Calculated properties

When Ru (P63/mmc) is measured, the longitudinal speed of sound is 6530 m/s and the Debye temperature is 600 K (0 K). When Ru (hcp, P63/mmc) is measured, the Poisson's ratio is 0.25 and the transverse speed of sound is 3740 m/s.
Q: What does DFT-PBE give for Ru (Fm-3m)?
A: The elastic constant C44 is 244.1 GPa, the Poisson's ratio (Hill average) is 0.255, the longitudinal speed of sound in a polycrystal is 6.771 km/s, the transverse speed of sound in a polycrystal is 3.885 km/s and the elastic Debye temperature is 534.4 K.

Q: What does EAM (force field) give for FePt2Ni (P4/mmm, no. 123) (remark: not the ground state)?
A: The elastic constant C44 is 87.46 GPa, the Poisson's ratio (Hill average) is 0.381, the longitudinal speed of sound in a polycrystal is 4.158 km/s, the transverse speed of sound in a polycrystal is 1.824 km/s and the elastic Debye temperature is 262.6 K.

In experiments on As (phase not stated), the Debye temperature is 282 K (calorimetric, near 0 K, from T^3 law).
Q: What does DFT (LDA) give for simple cubic As?
A: The elastic constant C44 is 23.99 GPa, the Poisson's ratio (Hill average) is 0.298, the longitudinal speed of sound in a polycrystal is 4.790 km/s, the transverse speed of sound in a polycrystal is 2.568 km/s and the elastic Debye temperature is 315.3 K.

Q: What does PET-OMAD-S (machine-learned potential) give for ordered TiS1.75Se0.25 (R3m, no. 160)?
A: The elastic constant C44 is 28.46 GPa, the Poisson's ratio (Hill average) is 0.258, the longitudinal speed of sound in a polycrystal is 4.883 km/s, the transverse speed of sound in a polycrystal is 2.789 km/s and the elastic Debye temperature is 347.2 K.

Q: What does PET-OMat-S (machine-learned potential) give for ordered InAs0.5Sb0.5 (P-4m2, no. 115)?
A: The elastic constant C44 is 28.08 GPa, the Poisson's ratio (Hill average) is 0.294, the Vickers hardness (empirical estimate) is 3.165 GPa, the longitudinal speed of sound in a polycrystal is 3.663 km/s, the transverse speed of sound in a polycrystal is 1.978 km/s and the elastic Debye temperature is 204.9 K.

Q: What does DFT-PBEsol give for CaSrNb2O6 (P4/mmm)?
A: The elastic constant C44 is 46.79 GPa, the Poisson's ratio (Hill average) is 0.321, the longitudinal speed of sound in a polycrystal is 7.445 km/s, the transverse speed of sound in a polycrystal is 3.824 km/s and the elastic Debye temperature is 545.1 K.

Q: What does EAM (force field) give for TiTaWCo9 (P4mm, no. 99)?
A: The elastic constant C44 is 107.3 GPa.

Task: estimate the SevenNet-l3i5 (machine-learned potential) result for Pb3Si3N8 (R3, no. 146).
Answer: elastic constant C44 39.98 GPa, Poisson's ratio (Hill average) 0.378, longitudinal speed of sound in a polycrystal 5.144 km/s, transverse speed of sound in a polycrystal 2.278 km/s and elastic Debye temperature 323.7 K

Task: estimate the PET-OMat-S (machine-learned potential) result for In2GaN3 (P3m1, no. 156).
Answer: elastic constant C44 53.46 GPa, Poisson's ratio (Hill average) 0.290, Vickers hardness (empirical estimate) 9.577 GPa, longitudinal speed of sound in a polycrystal 5.766 km/s, transverse speed of sound in a polycrystal 3.136 km/s and elastic Debye temperature 425.7 K

Task: estimate the SevenNet-l3i5 (machine-learned potential) result for Al2CTe (R3m, no. 160).
Answer: elastic constant C44 13.00 GPa

Q: What does PET-OMat-S (machine-learned potential) give for MnCo2TiO6 (R3, no. 146)?
A: The elastic constant C44 is 55.26 GPa, the Poisson's ratio (Hill average) is 0.321, the longitudinal speed of sound in a polycrystal is 7.059 km/s, the transverse speed of sound in a polycrystal is 3.625 km/s and the elastic Debye temperature is 555.1 K.

Q: What does PET-MAD-S 1.6+D3(BJ) (machine-learned potential) give for CdZnAsI (R3m, no. 160)?
A: The elastic constant C44 is 6.44 GPa, the Poisson's ratio (Hill average) is 0.338, the longitudinal speed of sound in a polycrystal is 3.016 km/s, the transverse speed of sound in a polycrystal is 1.491 km/s and the elastic Debye temperature is 160.2 K.

In experiments on ZnS (P63mc), the C44 is 28.6 GPa and the Poisson's ratio is 0.31 (single crystal). In experiments on ZnS (phase not stated), the longitudinal speed of sound is 5.51 km/s. In experiments on ZnS (sphalerite, F-43m), the transverse speed of sound is 2.56 km/s (mean value for mineral). In experiments on ZnS (zincblende, F-43m), the Debye temperature is 315 K.
Q: What does Stillinger-Weber (force field) give for wurtzite ZnS?
A: The elastic constant C44 is 20.39 GPa, the Poisson's ratio (Hill average) is 0.372, the longitudinal speed of sound in a polycrystal is 5.163 km/s, the transverse speed of sound in a polycrystal is 2.330 km/s and the elastic Debye temperature is 289.4 K.

Task: estimate the PET-OMat-S (machine-learned potential) result for B4Ge (R-3m, no. 166).
Answer: elastic constant C44 89.44 GPa

Q: What does MACE-MPA-0 (machine-learned potential) give for Nb3Mo3C4 (P4mm, no. 99)?
A: The elastic constant C44 is 97.98 GPa, the Poisson's ratio (Hill average) is 0.322, the longitudinal speed of sound in a polycrystal is 7.775 km/s, the transverse speed of sound in a polycrystal is 3.981 km/s and the elastic Debye temperature is 573.9 K.

Task: estimate the DFT-PBE result for B2Al4AsPSb4 (P3m1) (remark: doubtful).
Answer: elastic constant C44 33.46 GPa, Poisson's ratio (Hill average) 0.292, Vickers hardness (empirical estimate) 4.779 GPa, longitudinal speed of sound in a polycrystal 5.042 km/s, transverse speed of sound in a polycrystal 2.732 km/s and elastic Debye temperature 316.5 K

Q: What does DFT-PBE give for Ga2AlP2Sb (P3m1, no. 156) (remark: doubtful)?
A: The elastic constant C44 is 33.40 GPa, the Poisson's ratio (Hill average) is 0.280, the Vickers hardness (empirical estimate) is 4.813 GPa, the longitudinal speed of sound in a polycrystal is 5.064 km/s, the transverse speed of sound in a polycrystal is 2.802 km/s and the elastic Debye temperature is 322.8 K.

Task: estimate the MACE-MPA-0 (machine-learned potential) result for ScAu2FeO4 (P-3m1, no. 164) (remark: not the ground state).
Answer: elastic constant C44 23.30 GPa, Poisson's ratio (Hill average) 0.356, longitudinal speed of sound in a polycrystal 4.665 km/s, transverse speed of sound in a polycrystal 2.208 km/s and elastic Debye temperature 309.6 K

Q: What does DFT (LDA) give for Heusler LiIrGa2?
A: The elastic constant C44 is 90.88 GPa and the Poisson's ratio (Hill average) is 0.368.

Task: estimate the SevenNet-l3i5 (machine-learned potential) result for Zr3Co3Ge2Si (P-6, no. 174).
Answer: elastic constant C44 78.79 GPa, Poisson's ratio (Hill average) 0.340, longitudinal speed of sound in a polycrystal 5.616 km/s, transverse speed of sound in a polycrystal 2.768 km/s and elastic Debye temperature 372.6 K

Task: estimate the MACE-MPA-0 (machine-learned potential) result for Bi2CoAlO6 (R3).
Answer: elastic constant C44 40.26 GPa, Poisson's ratio (Hill average) 0.297, longitudinal speed of sound in a polycrystal 4.285 km/s, transverse speed of sound in a polycrystal 2.303 km/s and elastic Debye temperature 332.4 K

Experimentally, Ag (Fm-3m) has a C44 of 46 GPa (cubic, single crystal, 298 K), a Poisson's ratio of 0.379 (polycrystal, drawn rod, static lateral contraction), a longitudinal speed of sound of 3.6 km/s (isotropic), a transverse speed of sound of 1.677 km/s (298 K) and a Debye temperature of 215 K (fcc, 298 K).
Task: estimate the DFT-PBE result for Ag (Fm-3m).
Answer: elastic constant C44 41.07 GPa, Poisson's ratio (Hill average) 0.365, longitudinal speed of sound in a polycrystal 3.565 km/s, transverse speed of sound in a polycrystal 1.643 km/s and elastic Debye temperature 211.0 K

Q: What does Stillinger-Weber (force field) give for CdZn2Se3 (P3m1)?
A: The elastic constant C44 is 24.19 GPa, the Poisson's ratio (Hill average) is 0.293, the longitudinal speed of sound in a polycrystal is 4.313 km/s, the transverse speed of sound in a polycrystal is 2.332 km/s and the elastic Debye temperature is 267.5 K.

Task: estimate the PET-OMat-S+D3(BJ) (machine-learned potential) result for Bi2TeSe (P3m1).
Answer: elastic constant C44 28.16 GPa